crystal	space group	case	functional	remark	result	measured
ScGe2SbTe5	P3m1	-	r2SCAN0	-	theoretical VBM–CBM gap 1.23 eV	-
SrTaNO2	Ima2	-	evGW0@r2SCAN	-	theoretical VBM–CBM gap 1.86 eV	SrTaNO2 (tetragonal perovskite, I4/mcm): band gap = 2.1 eV (powder, diffuse reflectance)
V3WGe8	Immm	-	GGA-PBEsol	-	DOS near EF (about ±0.4 eV) 0.412 states/eV per atom	-
Ca2TeF2	P-3m1	ε_biax = -0.5% in the (11-20) plane	HSE06 hybrid DFT	-	mean atomic volume 21.0 Å³/atom	-
ordered Sn0.2Ge0.8Se	Immm	-	SOGGA	-	ΔHf -0.27 eV/atom	-
CaBiSe2Br	C2/m	-	r2SCAN meta-GGA	-	mean atomic volume 30.7 Å³/atom	-
BaGe3O4	P-62c	-	GGA-PBEsol	-	K0 44 GPa	-
ordered Cs2Rb2Zn0.5Hg0.5Bi2	C2/m	at p = 1.5 GPa	WC	-	electron band mass 0.24 m0	-
Nb3Pd4Si4	Immm	-	MACE-MPA-0 (machine-learned potential)	-	K0 180 GPa	-
Ti8Ru3Cu5	P4mm	-	r2SCAN meta-GGA	-	a-axis length 4.422 Å; cell parameter along the c axis 11.76 Å; ρ_calc 7.251 g cm⁻³; average distance from each atom to its closest neighbor 2.577 Å	-
C8H6N2O2Se4	P-1	ε_biax = -0.8% in the (100) plane	PET-OMAD-S+D3(BJ) (machine-learned potential)	-	mean atomic volume 11.8 Å³/atom	-
Y4Sb3Bi	P2/c	-	HSE06 hybrid DFT	doubtful: it includes the strain energy of another functional's geometry	ΔHf -1.34 eV/atom	-
LiVPtCd	F-43m	-	optB88-vdW	without LO-TO splitting	top zone-centre optical mode 369 cm-1	-
Sc5SiSe4S	C2/m	ε_biax = -3% in the (001) plane, all other strains zero	PET-OMAD-S (machine-learned potential)	-	elastic strain energy 23.02 meV atom⁻¹; direction-averaged in-plane stress σip (positive for tension) -6.308 GPa	-
ordered MgSe0.125Te0.875	R3m	-	MACE-MPA-0 (machine-learned potential)	without LO-TO splitting	top zone-centre optical mode 275 cm-1	-
Pd5Mg	C2/m	-	r2SCAN+SOC	-	DOS near EF (about ±0.2 eV) 1.149 states/eV per atom	-
InAlTeSe2	Cm	-	HSE06+D3(BJ)	doubtful: it includes the strain energy of another functional's geometry	ΔHf -0.61 eV/atom	-
NpNi2Si2	I4/mmm	-	SevenNet-l3i5 (machine-learned potential)	not the ground state	mean atomic volume 14.7 Å³/atom	-
Pb3CdS2Se2	R3m	-	GW (G0W0@r2SCAN)	-	theoretical minimum direct energy gap 1.030 eV	-
Zr2SnS6	P-3m1	ε_biax = -2.4% in the (0001) plane	HSE06+D3	-	theoretical VBM–CBM gap 1.54 eV	-
As2InSe4Cl	C2/m	-	GGA-PBEsol	-	average distance from the As site to its 8 nearest neighbors 2.942 Å	-
rock-salt indium arsenide	Fm-3m	-	TM	-	DOS near EF (about ±0.2 eV) 0.550 states/eV per atom; average electron speed at the Fermi level 8.041 10⁵ m/s	-
ordered CsEuP0.5As0.5	P4mm	-	r2SCAN meta-GGA	-	mean atomic volume 38.2 Å³/atom	-
SrHfN2O8	P-3	-	HSE12	-	theoretical minimum direct energy gap 6.373 eV; median optical transition energy 12.10 eV	-
CaSn2Bi2	R-3m	ε_biax = -3% in the (10-10) plane	DFT-LDA	-	DOS near EF (about ±0.2 eV) 0.091 states/eV per atom; elastic strain energy 12.96 meV atom⁻¹; direction-averaged in-plane stress σip (positive for tension) -2.344 GPa	-
Cd2SnSTeSe	Cmcm	-	r2SCAN meta-GGA	-	mean atomic volume 25.1 Å³/atom	-
VFe3PtNi	Pmm2	at p = 2.5 GPa	PBEsol+DMFT	-	theoretical VBM–CBM gap 0.00 eV	-
FePd4Ni4	C2/m	ε_biax = -1% in the (100) plane	HSE06 hybrid DFT	-	DOS near EF (about ±0.2 eV) 0.323 states/eV per atom; spin polarisation near the Fermi level -51.44 %; maximum local spin moment 3.676 μB	-
GeSeTe	Immm	-	HSE06+D3(BJ)	-	theoretical VBM–CBM gap 0.00 eV	-
Pd3Co2In2	C2/m	-	MVS	doubtful: the average over energy may be far from the value at the Fermi level itself, and can even change the other way	DOS near EF (about ±0.2 eV) 0.756 states/eV per atom	-
Cs2PdHgBr6	I4/mmm	[100] axis strained uniaxially by -1%	HSE06 hybrid DFT	-	theoretical minimum direct energy gap 2.628 eV; elastic strain energy 0.155 meV atom⁻¹; applied uniaxial stress (σ > 0 for tension) -0.123 GPa	-
Hf4FeGa	P4/mcc	-	SevenNet-0 (machine-learned potential)	-	min. optical phonon freq. at Γ (imag. as negative) 65.33 cm-1	-